* B1 calcium telluride, P = 8 GPa: PET-MAD-S 1.6 (machine-learned potential) V/N 28 Å3/atom [measured: CaTe (Fm-3m) at ambient pressure: volume 31.93 Å³/atom (diffraction)]
* ScTaO4 (I-4m2): MACE-MPA-0 (machine-learned potential) V/N 14 Å3/atom
* SrP (P-62m, No. 189): PBEsol V/N 28 Å3/atom [measured: volume 28.14 Å³/atom (diffraction)]
* ZnCu (P63/mmc): rev-vdW-DF2 V/N 13 Å3/atom [measured: ZnCu (Pm-3m): volume 12.77 Å³/atom (diffraction)]
* tetragonal magnesium fluoride: PBE+D3(BJ) V/N 11 Å3/atom [measured: volume 10.87 Å³/atom (diffraction)]
* Ti2CS MAX phase: r2SCAN V/N 12 Å3/atom [measured: volume 12.49 Å³/atom (diffraction)]
* KZnAs (P6_3/mmc, No. 194): PBEsol V/N 26 Å3/atom [measured: volume 26.43 Å³/atom (diffraction)]
* ordered Ta0.75Nb0.25C (Cmmm, No. 65): PBE V/N 11 Å3/atom
* bcc lithium, (111) biaxial strain, ε = -0.75%: PET-OMat-S (machine-learned potential) V/N 20 Å3/atom [measured: unstrained Li (Im-3m): volume 21.63 Å³/atom (293 K, diffraction)]
* Al (Fm-3m), at 10 GPa: EAM (force field) V/N 15 Å3/atom [measured: Al (Fm-3m) at ambient pressure: volume 16.60 Å³/atom (diffraction)]
* rock-salt LiCl (Fm-3m): PBEsol V/N 16 Å3/atom [measured: volume 17.00 Å³/atom (diffraction)]
* NaNCSe (R3m, No. 160): PBEsol V/N 21 Å3/atom
* hexagonal niobium diboride, -2% uniaxial deformation along [11-20]: PBEsol V/N 9 Å3/atom
* half-Heusler LiAlSi, P = 2.5 GPa: rSCAN V/N 17 Å3/atom [measured: LiAlSi (F-43m) at ambient pressure: volume 17.38 Å³/atom (diffraction)]
* NaCl-type cesium hydride: PBEsol V/N 31 Å3/atom [measured: volume 32.40 Å³/atom (diffraction)]
* wurtzite GaN (P63mc), -2% uniaxial strain along [0001]: GFN1-xTB (tight binding) V/N 13 Å3/atom [measured: unstrained GaN (P63mc): volume 11.52 Å³/atom (diffraction)]
* NbRuGa2 (I-4m2, No. 119): PBEsol V/N 15 Å3/atom
* BaAlSiH (P3m1, No. 156): revPBE+D3(BJ) V/N 20 Å3/atom
* ZnSe (zinc selenide) (P6_3/mmc, No. 194): rSCAN V/N 19 Å3/atom [measured: ZnSe (F-43m): volume 22.76 Å³/atom (diffraction)]
* Cu2PdH2 (I4/mmm, No. 139): PBEsol V/N 9 Å3/atom
* rock-salt zirconium nitride, (001) biaxial strain, ε = -2%: CHGNet 0.3.0 (machine-learned potential) V/N 12 Å3/atom [measured: unstrained ZrN (Fm-3m): volume 11.99 Å³/atom (diffraction)]
* CuInTe2 (I-42d): PET-OMAD-S (machine-learned potential) V/N 30 Å3/atom [measured: volume 29.33 Å³/atom (diffraction)]
* C15 LaIr2: optB86b-vdW V/N 19 Å3/atom [measured: volume 18.92 Å³/atom (diffraction)]
* zinc-blende beryllium selenide, P = 6 GPa: PBE V/N 16 Å3/atom